First-principles data

Calculations on GaAlAs2 (space group P3m1) with GW (G0W0 from PBE) yield a theoretical energy gap of 1.54 eV. With PBE, we obtain for GaAl4Sb5 (space group Cm) (+2.4% biaxial strain in the (100) plane, other dimensions held) a theoretical energy gap of 0.46 eV. In experiments on Al0.8Ga0.2Sb (alloy, F-43m), the band gap is 1.49 eV (300 K, cast ingot, p-type 8.6e17 to 2.8e18 cm-3, optical). With PBEsol, we obtain for hexagonal Ca2Cd2AlAs (space group P-6) (under biaxial strain of +1% in the (0001) plane) a theoretical energy gap of 0.00 eV. With HSE06, we obtain for monoclinic Cu2InAlO4 (space group P2/m) (-2.4% equibiaxial strain in (001), other strain components zero) a theoretical energy gap of 2.53 eV. With HSE06@PBE, we obtain for tetragonal Na4SrSe2F2 (space group P4/mmm) a theoretical energy gap of 2.29 eV. Calculations on monoclinic TaNb2VO10 (space group Pm) (under biaxial strain of -2.25% in the (001) plane) with PBEsol yield a theoretical energy gap of 1.64 eV. Calculations on tetragonal Sr2HfSnO6 (space group I4/m) (uniaxial [110] strain of +2%, laterally clamped) with LDA yield a theoretical energy gap of 4.21 eV. With HSE06@PBE, we obtain for monoclinic Ag6STeBr2 (space group C2) a theoretical energy gap of 1.29 eV. Calculations on orthorhombic gallium antimonide (space group Immm) with HSE06 yield a theoretical energy gap of 0.00 eV. As measured, GaSb (zinc blende, F-43m) has a band gap of 0.81 eV (0 K, low-temperature photoluminescence). With PBE, we obtain for trigonal CoZr3Ni2Si3 (space group P3m1) (under biaxial strain of -2% in the (0001) plane) a theoretical energy gap of 0.00 eV. With r²SCAN, we obtain for monoclinic Pd3PtGe2Si2 (space group Pm) a theoretical energy gap of 0.00 eV. With GLLB-SC, we obtain for trigonal Sn2S3Se (space group P3m1) a theoretical energy gap of 1.35 eV. With PBEsol, we obtain for tetragonal SrSnTi2O6 (space group P4/mmm) (pressurized to 4 GPa) a theoretical energy gap of 1.47 eV. Calculations on Zr2Mo5CrN8 (space group P2/m) (+2.4% biaxial strain in the (001) plane) with PBEsol yield a theoretical energy gap of 0.00 eV. Calculations on BaY2FeO5 (space group Immm) with PBEsol yield a theoretical energy gap of 0.00 eV. Calculations on rhombohedral GeSi2N4 (space group R3m) (under biaxial strain of +1.2% in the (11-20) plane) with HSE06@PBE yield a theoretical energy gap of 3.85 eV.